Within r2SCAN, InCuTi in #194 is found to have a bulk modulus of 112 GPa.
Ir3Lu2Si5 in #72 was studied in r2SCAN, where its bulk modulus equals 181 GPa.
Within r2SCAN, YAgAl2 in Cmcm is found to have a bulk modulus of 88 GPa.
Within r²SCAN+rVV10, PtSeS in #156 is found to have a bulk modulus of 49 GPa.
Within r²SCAN+rVV10, ordered CdTe0.5Se0.5 in #160 is found to have a bulk modulus of 47 GPa.
Zr5BN4 in #87 was studied in r2SCAN, where its bulk modulus equals 240 GPa.
Pt2NiZnO6 in #65 was studied in r2SCAN, where its bulk modulus equals 229 GPa.
Mo12Zn11Na2O48 in #1 was studied in r²SCAN+U, where its bulk modulus equals 65 GPa.
Sn2CuCoZr2 in #115 was studied in PBEsol, where its bulk modulus equals 128 GPa.
double perovskite WMgBa2O6 in #225 was studied in PBEsol, where its bulk modulus equals 135 GPa. When it is measured, the bulk modulus is 137 GPa (powder, high-pressure equation of state).
Within r2SCAN, Ga31AgSb8As24 in #160 is found to have a bulk modulus of 65 GPa.
InAsTe2 in #160 was studied in r²SCAN+rVV10, where its bulk modulus equals 28 GPa.
Au6Ca in #15 was studied in r2SCAN, where its bulk modulus equals 113 GPa.
Cr4V3 in #160 was studied in r2SCAN, where its bulk modulus equals 129 GPa.
Within r2SCAN, Ti6ON in #163 is found to have a bulk modulus of 165 GPa.
Within r²SCAN+rVV10, PbSeO4 in P21/c is found to have a bulk modulus of 63 GPa.
orthorhombic CaHfO3 in Pnma was studied in r²SCAN+rVV10, where its bulk modulus equals 174 GPa.
Zn2Pt2Ca in #139 was studied in r²SCAN+rVV10, where its bulk modulus equals 109 GPa.
Within r2SCAN, AgInSiS4 in I-4 is found to have a bulk modulus of 38 GPa.
Within r2SCAN, Ag3Sr2 in #63 is found to have a bulk modulus of 35 GPa.
CaPbTeO6 in P312 was studied in r²SCAN+rVV10, where its bulk modulus equals 102 GPa.
AlGa2Fe6 in #12 was studied in r2SCAN, where its bulk modulus equals 156 GPa.
Zr8N5 in #115 was studied in r2SCAN, where its bulk modulus equals 193 GPa.
Within r²SCAN+rVV10, Ru2NbSc in #225 is found to have a bulk modulus of 213 GPa.
Within r2SCAN, CaKAs in #129 is found to have a bulk modulus of 24 GPa.
Within r²SCAN+rVV10, Nb2Se in #12 is found to have a bulk modulus of 134 GPa.
GaRu16Si15 in #225 was studied in r2SCAN, where its bulk modulus equals 277 GPa.
Within PBEsol, Zn15Sn16BSb32 in P-4 is found to have a bulk modulus of 47 GPa.
Within r²SCAN+rVV10, Cu2GeTe2S in #9 is found to have a bulk modulus of 65 GPa.
Within r2SCAN, Rh3Te4 in #12 is found to have a bulk modulus of 91 GPa.
Within r2SCAN, Al2V3C in #213 is found to have a bulk modulus of 200 GPa.
Sn4RhBa in #63 was studied in r²SCAN+rVV10, where its bulk modulus equals 66 GPa.